crystal & symmetry & measured & method & formation enthalpy [eV atom⁻¹] \\
\hline
Pr2MgIr2 & Immm & - & r²SCAN & -0.65 \\
Hf3Pd3Al2 & Cmcm & - & r²SCAN & -0.64 \\
Sr2MgWO6 & I4/m & - & r²SCAN & -3.03 \\
YTe3 & Cmcm & - & r2SCAN+rVV10 & -1.08 \\
PbSb2O6-type SrSb2O6 & - & - & r²SCAN & -2.07 \\
Ca2V3O9 & Cc & - & r2SCAN+U & -2.79 \\
Cu2Nb3Se6 & Cmc2_1 & - & r2SCAN+rVV10 & -0.84 \\
Sc5SiTe5 & C2/m & - & r2SCAN+rVV10 & -1.31 \\
As2S3 & P-1 & As2S3 (orpiment, P21/c): formation enthalpy = -91.6 kJ/mol (298.15 K) & HSE06+D3 & -0.12 \\
Mg2Al2Se5 & P-3m1 & - & r2SCAN+rVV10 & -1.21 \\
Ca6MnN5 & P63/mcm & - & r²SCAN & -1.02 \\
TlPd2Se3 & P-3m1 & - & PBEsol & -0.39 \\
Ba3Ta4O12 & Im-3m & - & r²SCAN & -3.21 \\
Cs2HfW3O12 & R-3m & - & r²SCAN & -2.64 \\
Ta2S & P4/nmm & - & r2SCAN+rVV10 & -0.70 \\
Bi4GeTe7 & P-3m1 & formation enthalpy = -191 kJ/mol (quantitative DTA) & r2SCAN+D4 & -0.22 \\